First-principles data

At the DD-RSH-CAM level, Rb2SiSb2 (Ibam) shows a calculated minimum direct band gap of 1.678 eV.
At the HSE06+D3 level, C6H8O4 (P1) shows a calculated minimum direct band gap of 4.935 eV.
At the HSE06+D3(BJ) level, AlGa7Te3Se5 (P3m1) (+0.75% biaxial strain in the (0001) plane) shows a calculated minimum direct band gap of 1.196 eV.
According to MACE-MPA-0 (machine-learned potential), ScTlO2 (Ima2) has a bulk modulus B0 of 42 GPa.
According to rVV10, Si7C5Ge2 (R3m) (at 1 GPa) has a density of states N(E) averaged over approximately EF ± 0.4 eV of 0.198 states/eV per atom.
According to r2SCAN meta-GGA, Bi2SnHg (Fm-3m) has a density ρ of 10.60 g/cm³, a ⟨dNN⟩ of 3.347 Å, a lattice parameter a of 7.731 Å and an avg. NN distance at the Hg site (8 neighbors) of 3.347 Å.
At the rev-vdW-DF2 level, SnTe2 (P63mc) (remark: doubtful) shows a density of states N(E) averaged over approximately EF ± 0.2 eV of 0.588 states/eV per atom.
At the HSE06 hybrid DFT level, NiInF6 (R-3) (spins alternating (10-10) planes) shows a calculated band gap Eg of 2.77 eV.
At the r2SCAN meta-GGA level, Al4GaAsSb4 (Imm2) (at 2 GPa) shows a calculated minimum direct band gap of 0.995 eV.
According to DFT (PBEsol), InPd2Zn (P4/mmm) has a density ρ of 10.58 g/cm³, a ⟨dNN⟩ of 2.678 Å, a lattice parameter a of 3.036 Å, a c lattice constant of 6.695 Å and a minimum Pd–neighbor distance d_min of 2.631 Å.
According to r2SCAN meta-GGA, MgMn4S4Te (I-4m2) has a magnetic moment per atom of 2.00 μ_B/atom.
At the r2SCAN meta-GGA level, Au2B2S2TeSe (C2) shows a directionally averaged hole effective mass (harmonic mean) of 0.554 m0.
At the mBEEF level, Al2Fe2Y (I4/mmm) shows a density of states N(E) averaged over approximately EF ± 0.2 eV of 0.653 states/eV per atom, a spin polarization near the Fermi level of -10.70 % and a max. atomic spin moment ms of 2.009 μB.
At the PBEsol+DMFT level, Ni8PtCo2 (C2/m) shows a highest long-lived on-site d-electron moment in the paramagnetic (PM) phase of 1.280 μB, a largest equal-time local magnetic moment of any d shell of 1.764 μB and a m*/m_band of 2.594.
At the r2SCAN meta-GGA level, Sn5Mg2S5Se2 (R3m) shows a mean atomic volume of 23.4 Å³ per atom.
At the DFT (PBEsol) level, PbLi2MgS4 (I-42m) shows a Debye temperature (elastic) of 242.2 K.
At the MGGAC level, SnHf2In4O12 (P1) shows an effective mass of electrons of 0.30 m0.
According to MACE-MPA-0 (machine-learned potential), Mo4VCo5 (P4/mmm) has a bulk modulus B0 of 231 GPa.
At the r2SCAN meta-GGA level, alpha-Ta2C (+1.5% biaxial strain in the (11-20) plane) shows a mean atomic volume of 14.1 Å³ per atom. In the lab, unstrained Ta2C (P-3m1) shows a volume of 13.77 Å³/atom (293 K, diffraction).
According to r2SCAN meta-GGA, Cu6Ti2B (Fm-3m) (on the lattice of Ti2Ir6B) has a magnetic moment per atom of 0.41 μ_B/atom.
At the HSEsol level, AlHfMg2 (P4/mmm) (on the lattice of Mg2HfIn) shows a density of states N(E) averaged over approximately EF ± 0.2 eV of 0.328 states/eV per atom and an average Fermi velocity of 6.581 10⁵ m/s.
According to r2SCAN+D3(BJ), 21H-SiC (-1% biaxial strain in the (0001) plane) has a total energy per atom referenced to zero strain of 4.143 meV/atom and a half-trace of the in-plane stress tensor (compression negative) of -6.615 GPa.
At the CAM-B3LYP level, AlScGa2O6 (C2/m) shows a calculated band gap Eg of 6.86 eV.
At the MGGAC level, VGe2 (P6222) (-1% biaxial strain in the (0001) plane) (remark: doubtful: the average over energy may be far from the value at the Fermi level itself, and can even change the other way) shows a density of states N(E) averaged over approximately EF ± 0.2 eV of 0.565 states/eV per atom.